orthorhombic In3GaAs3Bi (Amm2, orthorhombic) by LDA → atomic volume 28 Å³/atom
B2NP (Cm), -1.2% uniaxial strain along [001] by r²SCAN+rVV10 → atomic volume 10 Å³/atom
alpha-GaPO4, uniaxial strain ε = -1.5% along [11-20] by PET-OMAD-S (machine-learned potential) → atomic volume 13 Å³/atom; vs observed: unstrained GaPO4 (P3121): volume = 12.60 Å³/atom (173 K, diffraction)
wurtzite CdTe (P63mc) by Stillinger-Weber (force field) → atomic volume 34 Å³/atom; vs observed: CdTe (F-43m): volume = 34.01 Å³/atom (diffraction)
trigonal PbTiS2Se2 (P3m1, trigonal), (0001)-plane biaxial strain: +1.5% by rev-vdW-DF2 → atomic volume 24 Å³/atom
Au3InSn4 (P-3m1), -1.5% biaxial strain in the (11-20) plane by LDA → atomic volume 23 Å³/atom
hexagonal CrSr3N3 (P6_3/m, hexagonal), uniaxial strain ε = +1% along [1-100] by GGA-PBE → atomic volume 20 Å³/atom
trigonal GaAl2P2As (P3m1, trigonal) by PET-MAD-S 1.6 (machine-learned potential) → atomic volume 21 Å³/atom
tetragonal ordered GeS0.5Se0.5 (P4/mmm, tetragonal) by r²SCAN → atomic volume 21 Å³/atom
orthorhombic Co2MoHfSi2 (Pmn2_1, orthorhombic) by r²SCAN+rVV10 → atomic volume 13 Å³/atom
trigonal Cu2Pt (P-3m1, trigonal) by MACE-MPA-0 (machine-learned potential) → atomic volume 14 Å³/atom
rhombohedral LaRbS2 (R-3m, rhombohedral) by GGA-PBEsol → atomic volume 30 Å³/atom; vs observed: volume = 30.54 Å³/atom (293 K, diffraction)
cubic spinel Rh2NiO4 by SevenNet-l3i5 (machine-learned potential) (remark: not the ground state) → atomic volume 11 Å³/atom
monoclinic Ge6SSe2Te3 (C2/m, monoclinic) by GGA-PBEsol → atomic volume 23 Å³/atom
tetragonal WCuSr2O6 (I4/m, tetragonal) by GGA-PBE → atomic volume 13 Å³/atom; vs observed: volume = 12.40 Å³/atom (diffraction)
trigonal ordered Sn1.5Si3.5C (P3m1, trigonal), external pressure of 2 GPa by PET-OMAD-S (machine-learned potential) → atomic volume 20 Å³/atom